Relaxed structures from a DFT study of InGaZnO4 (R3m) with Si on 4% of the Zn sites (4.9×10²⁰ cm⁻³); crystal with Ga and Zn in separate layers, periodic array of neutral dopants, at the undoped r2SCAN lattice

They can include metastable forms, forms that only their symmetry keeps from distorting, and reference structures, such as a clean host or a free molecule. Many lattices were held, and may come from another functional.

A doped cell (25 Ga, 25 In, 100 O, 1 Si and 24 Zn atoms), relaxed in r2SCAN on the undoped crystal's lattice:
175
Lattice="0 -9.557 -8.5883 8.2766 -4.7785 8.5883 -8.2766 -4.7785 8.5883" pbc="T T T"
Ga -1.645 -10.519 -6.068
Ga 1.645 -10.519 -6.068
O 0 -9.558 -6.06
Ga 0 -7.643 -6.08
O -1.623 -10.53 -4.08
O 1.623 -10.53 -4.08
O 0 -7.622 -4.127
In -4.977 -12.425 -3.052
In -1.69 -12.444 -3.068
In 1.69 -12.444 -3.068
In 4.977 -12.425 -3.052
In -3.315 -9.554 -3.062
In 3.315 -9.554 -3.062
In 0 -9.518 -3.066
In -1.659 -6.68 -3.051
In 1.659 -6.68 -3.051
In 0 -3.82 -3.05
O -3.307 -11.473 -1.992
O 3.307 -11.473 -1.992
O -1.649 -8.602 -1.991
O 1.649 -8.602 -1.991
O 0 -5.73 -1.996
O 0 -11.469 -1.803
Si 0 -11.468 -0.133
Zn -6.611 -11.484 -0.003
Zn -3.301 -11.453 -0.026
Zn 3.301 -11.453 -0.026
Zn 6.611 -11.484 -0.003
Zn -4.961 -8.604 0.001
Zn -1.663 -8.617 -0.025
Zn 1.663 -8.617 -0.025
Zn 4.961 -8.604 0.001
Zn -3.292 -5.735 -0.003
Zn 0 -5.719 -0.037
Zn 3.292 -5.735 -0.003
O -1.377 -12.263 0.353
O 1.377 -12.263 0.353
O 0 -9.879 0.355
O -4.926 -12.435 0.542
O 4.926 -12.435 0.542
O -3.297 -9.565 0.545
O 3.297 -9.565 0.545
O -1.626 -6.719 0.542
O 1.626 -6.719 0.542
O 0 -3.82 0.551
O -1.655 -14.252 2.406
O 1.655 -14.252 2.406
O -3.238 -11.509 2.406
O 3.238 -11.509 2.406
O -1.584 -8.643 2.405
O 1.584 -8.643 2.405
Ga -3.312 -15.271 2.515
Ga 0 -15.261 2.517
Ga 3.312 -15.271 2.515
O -4.982 -14.344 2.535
O 4.982 -14.344 2.535
Ga -4.949 -12.435 2.515
Ga 4.949 -12.435 2.515
O -6.604 -11.483 2.489
O 0 -11.468 2.537
O 6.604 -11.483 2.489
Ga -6.609 -9.565 2.519
Ga -3.284 -9.572 2.517
Ga 3.284 -9.572 2.517
Ga 6.609 -9.565 2.519
O -4.94 -8.616 2.503
O 4.94 -8.616 2.503
Ga -4.953 -6.696 2.52
Ga -1.637 -6.699 2.515
Ga 1.637 -6.699 2.515
Ga 4.953 -6.696 2.52
O -3.29 -5.741 2.489
O 0 -5.716 2.536
O 3.29 -5.741 2.489
Ga -3.312 -3.824 2.508
Ga 0 -3.81 2.52
Ga 3.312 -3.824 2.508
O -1.654 -2.867 2.529
O 1.654 -2.867 2.529
Ga -1.626 -12.407 2.676
Ga 1.626 -12.407 2.676
Ga 0 -9.591 2.676
O -3.277 -15.273 4.465
O 3.277 -15.273 4.465
O 0 -15.247 4.46
O -4.933 -12.404 4.466
O 4.933 -12.404 4.466
O -6.617 -9.556 4.464
O -3.271 -9.58 4.459
O 3.271 -9.58 4.459
O 6.617 -9.556 4.464
O -4.965 -6.694 4.465
O -1.656 -6.729 4.466
O 1.656 -6.729 4.466
O 4.965 -6.694 4.465
O -3.332 -3.836 4.462
O 0 -3.786 4.509
O 3.332 -3.836 4.462
O -1.638 -12.414 4.566
O 1.638 -12.414 4.566
O 0 -9.577 4.567
In 0 -17.2 5.53
In -4.964 -8.603 5.529
In 4.964 -8.603 5.529
In -6.624 -5.735 5.539
In -3.317 -5.743 5.537
In 0 -5.74 5.527
In 3.317 -5.743 5.537
In 6.624 -5.735 5.539
In -1.653 -14.345 5.613
In 1.653 -14.345 5.613
In -3.317 -11.463 5.613
In 3.317 -11.463 5.613
In -1.664 -8.599 5.613
In 1.664 -8.599 5.613
In 0 -11.469 5.704
O -1.651 -16.264 6.612
O 1.651 -16.264 6.612
O -3.331 -13.392 6.623
O 3.331 -13.392 6.623
O -4.978 -10.501 6.612
O 4.978 -10.501 6.612
O -6.621 -7.646 6.592
O -3.328 -7.641 6.612
O 0 -7.622 6.623
O 3.328 -7.641 6.612
O 6.621 -7.646 6.592
O -4.969 -4.78 6.592
O -1.658 -4.772 6.597
O 1.658 -4.772 6.597
O 4.969 -4.78 6.592
O 0 -13.405 6.666
O -1.676 -10.501 6.667
O 1.676 -10.501 6.667
Zn 0 -13.397 8.638
Zn -1.67 -10.505 8.638
Zn 1.67 -10.505 8.638
Zn -6.625 -7.643 8.556
Zn -3.319 -7.629 8.585
Zn 0 -7.64 8.589
Zn 3.319 -7.629 8.585
Zn 6.625 -7.643 8.556
Zn -4.978 -4.786 8.552
Zn -1.637 -4.778 8.562
Zn 1.637 -4.778 8.562
Zn 4.978 -4.786 8.552
O 0 -17.211 9.135
O -1.673 -14.351 9.141
O 1.673 -14.351 9.141
O -3.333 -11.476 9.14
O 0 -11.468 9.14
O 3.333 -11.476 9.14
O -4.975 -8.596 9.135
O -1.66 -8.578 9.14
O 1.66 -8.578 9.14
O 4.975 -8.596 9.135
O -6.623 -5.736 9.139
O -3.3 -5.695 9.13
O 0 -5.718 9.134
O 3.3 -5.695 9.13
O 6.623 -5.736 9.139
O 0 -13.39 11.072
Ga 0 -11.469 11.108
O -1.664 -10.507 11.071
O 1.664 -10.507 11.071
Ga -1.657 -8.587 11.108
Ga 1.657 -8.587 11.108
O -3.315 -7.624 11.077
O 0 -7.615 11.091
O 3.315 -7.624 11.077
O 0 -11.468 13.05
O -1.652 -8.598 13.053
O 1.652 -8.598 13.053
O 0 -9.556 15.182
Zn 0 -9.561 17.147
